Computed values

KZnAs in P63/mmc by r2SCAN meta-GGA -> hot-electron cooling rate −dE/dt from polar LO-phonon emission 0.373 eV/ps, hot-electron polar optical phonon emission time 40.1 fs, hot-electron effective mass 0.115 m₀, inverse effective dielectric constant (1/ε_∞ − 1/ε_0) for carrier cooling 0.0397
K2Pd3O4 in R-3m by PBEsol, of the electrons alone, at long wavelengths -> refractive index 2.209, optical birefringence 0.671
rhombohedral LuAgSe2 in No. 166 by r2SCAN meta-GGA -> total magnetic moment per atom 0.00 μB/atom
orthorhombic LiCaP in No. 62 by r2SCAN meta-GGA -> volume per atom 19.0 Å³/atom
monoclinic Tl2HfSnSe4 in No. 15 by r2SCAN+rVV10 -> electron effective mass for density of states calculations 0.32 m₀, lightest principal electron mass 0.20 m₀, heaviest principal electron mass 0.47 m₀, splitting between the lowest and next conduction bands at the conduction band minimum 0.84 eV, hole DOS mass 0.38 m₀, lowest hole effective mass in any crystal direction 0.25 m₀
tetragonal ordered Hg0.5Zn0.5Se in No. 115 by r2SCAN+rVV10 -> volume per atom 25.5 Å³/atom
tetragonal Rh2CdIn in No. 123 by r2SCAN meta-GGA -> ρ_calc 11.04 g/cm^3, energy relative to competing phases 11 meV atom⁻¹, cohesion energy 3.96 eV per atom, DOS at the Fermi level 0.37 per eV per atom
cubic Mg3SnO in No. 221 by r2SCAN with spin-orbit coupling -> band gap calculated with r2SCAN including spin-orbit coupling 0.00 eV
BaIrP in P213 by r2SCAN meta-GGA -> rms electron velocity at the Fermi level 4.30 10⁵ m/s
orthorhombic ReRuB2 in No. 44 by r2SCAN meta-GGA -> theoretical E_gap 0.00 eV
MgBe2P2 in P-3m1 by r2SCAN meta-GGA -> theoretical E_g (direct) 3.11 eV
Li2AgFeF6 in R3 by r2SCANh -> theoretical E_g (direct) 3.09 eV, ρ_calc 4.25 g/cm^3
K2S3 in Cmc21 by r2SCAN+rVV10 -> maximum electromechanical coupling coefficient k_t² 0.6 %, largest d_33 over all crystal orientations 3.7 pC/N, maximum longitudinal piezoelectric stress coefficient 0.12 C/m2, piezoelectric voltage coefficient g_33 along the direction of its maximum 61.5 mV m/N, hydrostatic piezoelectric charge coefficient 2.5 pC/N, largest shear piezoelectric strain constant 11.1 pC/N
trigonal Lu2BiCl2 in No. 164 by r2SCAN+rVV10 -> E_form -1.59 eV per atom
rhombohedral YCd2SbO6 in No. 146 by r2SCAN meta-GGA -> electron effective mass 0.31 m₀
orthorhombic RbMgHF2 in No. 51 by r2SCAN+rVV10 -> total magnetic moment per atom 0.00 μB/atom
2H-MoSe2 in No. 194 by r2SCAN+D4 -> electron effective mass for density of states calculations 3.56 m₀, minimum interband spacing to the next-higher band over near-edge electron states 0.00 eV, lightest principal electron mass 0.62 m₀, heaviest principal electron mass 1.26 m₀, splitting between the lowest and next conduction bands at the conduction band minimum 0.69 eV, hole DOS mass 0.91 m₀ [experiment: MoSe2 (1H monolayer, P63/mmc): electron mass 0.8 m_e (monolayer, temperature dependence of Shubnikov-de Haas oscillation amplitude)]
orthorhombic BaTi3Bi4 in No. 69 by r2SCAN, from the Fermi surface -> mean plasma frequency 2.27 eV
rhombohedral TaVH4 in No. 166 by r2SCAN meta-GGA -> E_form -0.20 eV per atom
BiNbO4 in Cc by r2SCAN+D3 -> E_form -2.31 eV per atom
trigonal Ti2Mo2SnC3 in No. 156 by DFT (PBEsol) -> αK_T (PBEsol, 300 K) 4.97 MPa/K
hexagonal NbReSi in No. 189 by linear response in PBEsol -> dimensionless e-ph coupling constant 0.82 [experiment: electron–phonon coupling constant 0.66 (hexagonal ZrNiAl-type, by McMillan's formula, heat capacity and Tc)]
trigonal SbPoI in No. 156 by HSE06 with spin-orbit coupling -> VBM Rashba splitting coefficient calculated with HSE06 4.08 eV Å, HSE06-calculated overall uniaxial share of spin polarisation at the conduction band edge 50 %, offset of the smallest direct gap above the band gap from the HSE06 hybrid functional with spin-orbit interaction 0.04 eV, overall weight of one spin axis in the VB-edge spin texture with the HSE06 hybrid functional 50 %, valley splitting at the valence band maximum (HSE06) 0.000 meV
rhombohedral Na2Ca2NCl3 in No. 166 by r2SCAN meta-GGA -> ρ_calc 2.55 g/cm^3, energy relative to competing phases 18 meV atom⁻¹, cohesion energy 3.82 eV per atom
hexagonal KBaP in No. 189 by a learned potential, Reuss's bound at 300 K, on a structure that the potential relaxed and DFT didn't -> Reuss-averaged bulk modulus B_R at room temperature (ML potential) 30.3 GPa
Ga2(NH2)Cl4 in P1 by r2SCAN+D4 -> volume per atom 19.9 Å³/atom
monoclinic ZnSe6 in No. 5 by r2SCAN+rVV10 -> volume per atom 24.3 Å³/atom
tetragonal CuGe2P2 in No. 141, compare: mixture by PBEsol against the same mixture -> PBEsol energy relative to the mixture of competing phases 51 meV atom⁻¹
orthorhombic Lu2UO6 in No. 71 by r2SCAN meta-GGA -> total magnetic moment per atom 0.00 μB/atom
orthorhombic SrCa2MgSi2 in No. 26 by r2SCAN+rVV10 -> theoretical E_gap 0.46 eV
NbNi4 in I4/m by DFT (PBE) -> E_form -0.21 eV per atom
rhombohedral NaCdTa2S4 in No. 166 by r2SCAN meta-GGA -> volume per atom 19.1 Å³/atom